Simulation summary

## GdLuFe4 (R-3m)
the Hubbard-I limit (on PBEsol, with multiplets scaled to measurement) results
f-ion oxidation state (Hubbard-I): 3
VB → f electron transfer energy in the Hubbard-I limit: 5.3 eV